{"formula": "PbCdTe2", "sg": "R-3m", "case": "(11-20) surface, 8.7 Å film", "xc": "GGA-PBEsol", "E_vac − E_CBM [eV]": 4.19}
{"formula": "InGaNAs", "sg": "R3m", "xc": "PET-OMat-S (machine-learned potential)", "volume [Å³ per atom]": 19.5}
{"formula": "ilmenite-type ZnTiO3", "sg": "R-3", "case": "(0001) surface, 13.8 Å film", "xc": "r²SCAN", "nearest-neighbor distance averaged over all atoms [Å]": 1.891, "film thickness measured between the outermost atomic centers [Å]": 11.93, "min. internuclear distance [Å]": 1.852}
{"formula": "zincblende Si₀.₅Ge₀.₅", "sg": "F-43m, No. 216", "case": "(110) slab, H-capped slab of thickness 11.8 Å", "xc": "GGA-PBEsol", "E_vac − E_CBM [eV]": 3.57}
{"formula": "Co2 Fe1 Pt1", "sg": "Pmmm, No. 47", "case": "(110) slab, 4.2 Å thick", "xc": "GGA-PBE", "magnetic moment per atom [μB/atom]": 1.69}
{"formula": "rock-salt SnTe", "sg": "Fm-3m", "case": "(110) surface, 11.3 Å film", "xc": "GGA-PBE", "γ_surf [J m-2]": 0.32}
{"formula": "ordered Ge₁.₅Si₁.₅N₄", "sg": "Imm2, No. 44", "case": "Sb atom occupying a Si lattice site (SbSi) (6-fold site), site fraction 1/6", "xc": "GGA-PBE", "remark": "doubtful", "substitution energy [eV]": 5.71}
{"formula": "orthorhombic molybdenum(VI) oxide", "xc": "rev-vdW-DF2", "volume [Å³ per atom]": 12.8, "observed": "volume = 12.69 Å³/atom (diffraction)"}
{"formula": "Bi1 Sb1 Sn1 Te4", "sg": "R3m, No. 160", "case": "neutral Bi antisite on the Te site (BiTe) (next to 3 Bi), 28-atom simulation cell", "xc": "DFT-LDA", "theoretical HOMO-LUMO gap [eV]": 0.000}
{"formula": "ordered Mg₀.₅Zn₀.₅Te", "sg": "P-4m2, No. 115", "case": "Cl atom occupying a Te lattice site (ClTe), site fraction 1/16", "xc": "GGA-PBEsol", "substitution energy [eV]": 0.35}
{"formula": "Ni1 Pt1", "case": "film, in (110) orientation,, approx. thickness: 8 Å, orientation: {100} (parent cubic basis), substitution: Al for outermost Pt", "xc": "GGA-PBEsol", "density of electronic states g(E) within roughly 0.2 eV on either side of the Fermi level [states/eV per atom]": 0.849}
{"formula": "corundum vanadium(III) oxide", "sg": "R-3c, No. 167", "case": "(0001) slab, 9.5 Å thick", "xc": "GGA-PBEsol", "remark": "doubtful", "density of electronic states g(E) within roughly 0.2 eV on either side of the Fermi level [states/eV per atom]": 0.523, "spin polarization ratio near the Fermi energy [%]": 57.13, "maximum atom-resolved spin moment [μB]": 1.272}
{"formula": "ordered Al₀.₂₅In₀.₇₅P", "sg": "P-43m, No. 215", "case": "Si atom occupying an Al lattice site (SiAl), site fraction 1/4", "xc": "PET-MAD-S 1.6+D3(BJ) (machine-learned potential)", "substitution energy [eV]": 1.30}
{"formula": "Cd2 Mg1 Te4 Zn1", "sg": "Cm, No. 8", "case": "(010) slab, 6.9 Å thick", "xc": "PBE0@PBE", "IP [eV]": 6.23}
{"formula": "ordered AlAs₀.₈₇₅Sb₀.₁₂₅", "sg": "C2, No. 5", "case": "Sn atom occupying an Al lattice site (SnAl) (site 2 of 4), site fraction 1/16", "xc": "PBEsol+D3(BJ)", "remark": "doubtful: it includes the strain energy of another functional's geometry", "substitution energy [eV]": 1.39}
{"formula": "Al1 Ga1 La2 O6", "sg": "R-3, No. 148", "xc": "GGA-PBE", "remark": "doubtful", "hole effective mass m_h* harmonically averaged over directions [m_0]": 1.628}
{"formula": "Li1 Na1 Se1", "sg": "F-43m, No. 216", "case": "(110) slab, 9.2 Å thick", "xc": "GGA-PBE", "remark": "doubtful: the cells may differ in a second way, such as a distortion that only some of them made, so their differences needn't come from the stated change", "γ_surf [J m-2]": 0.26}
{"formula": "layered Li₂MnO₃", "case": "neutral Li monovacancy (VLi) (site 1 of 3), 36-atom simulation cell", "xc": "DFT-LDA", "average outward displacement of the defect's nearest neighbors [Å]": 0.057, "maximum host-atom displacement [Å]": 0.074}
{"formula": "beta-germanium(IV) nitride", "sg": "P6₃/m, No. 176", "case": "neutral Ge monovacancy (VGe), 42-atom simulation cell", "xc": "GGA-PBEsol", "net spin magnetic moment per cell [μB]": 4, "maximum atom-resolved spin moment [μB]": 0.788}
{"formula": "alpha-bismuth", "case": "(0001) slab, 7.8 Å thick", "xc": "r²SCAN", "γ_surf [J m-2]": 0.16, "observed": "Bi (phase not stated): mean surface energy = 0.5 J/m² (513 K)"}
{"formula": "Sb₂Te₃ (antimony(III) telluride)", "sg": "Pnma, No. 62", "xc": "PBE+D3(BJ)", "theoretical band-gap energy [eV]": 0.35, "observed": "Sb2Te3 (rhombohedral tetradymite-type, R-3m): band gap = 0.26 eV (4.2 K, tunnelling spectroscopy)"}
{"formula": "Ag2 In3", "sg": "P-3m1, No. 164", "case": "(10-10) slab, 4.1 Å thick", "xc": "vdW-DF-cx", "remark": "doubtful: it includes the strain energy of another functional's geometry", "γ_surf [J m-2]": 0.96}
{"formula": "Al1 Ga1 Sc1", "sg": "Imma, No. 74", "xc": "GGA-PBEsol", "heat of formation [eV/atom]": -0.55}
{"formula": "ordered Ga₀.₅Al₀.₅N", "sg": "P3m1, No. 156", "case": "(11-20) slab, 6.3 Å thick", "xc": "GGA-PBE", "γ_surf [J m-2]": 1.90}